| Formula | Space group | Case | observed | Theory | Remark | Result |
|---|---|---|---|---|---|---|
| VO2 | Cmcm, orthorhombic | +2.25% biaxial strain in the (001) plane | - | mBEEF | doubtful: the result may owe much to the strain of another method's geometry | spin polarization P close to the Fermi level 99.97 % |
| HoNi3B2 | P6/mmm, hexagonal | - | - | HSE06 | not the ground state | spin polarization P close to the Fermi level 41.18 %; highest spin magnetic moment among all atomic sites 4.024 μ_B |
| Mn2Co4GeSb | P4/mmm, tetragonal | - | - | PBEsol | doubtful | spin polarization P close to the Fermi level 56.16 % |
| L12 CoNi3 | Pm-3m | - | CoNi3 (Fm-3m): ordered moment 1.9 μB (for Co, neutron diffraction) | MN15-L | - | spin polarization P close to the Fermi level -78.65 %; highest spin magnetic moment among all atomic sites 2.139 μ_B |
| MnTe | P63/mmc | - | MnTe (F-43m): Young's modulus 34 GPa (film, nanoindentation on the) | LDA | not the ground state | spin polarization P close to the Fermi level -22.91 %; polycrystalline shear modulus in the Voigt-Reuss-Hill approximation 32.63 GPa; VRH Young's modulus 80.83 GPa; second-order elastic constant C11 96.14 GPa; second-order elastic constant C12 38.32 GPa; second-order elastic constant C13 32.84 GPa |
| CoNiCl6 | R-3m, rhombohedral | - | - | r²SCAN+rVV10 | - | spin polarization P close to the Fermi level 64.12 %; highest spin magnetic moment among all atomic sites 1.076 μ_B |
| Rb2KRuF6 | Fm-3m, cubic | - | - | WC | - | spin polarization P close to the Fermi level -99.99 %; highest spin magnetic moment among all atomic sites 0.615 μ_B |
| MnFe3Pd | I4mm, tetragonal | - | - | PBEsol | - | spin polarization P close to the Fermi level -2.96 %; highest spin magnetic moment among all atomic sites 3.181 μ_B |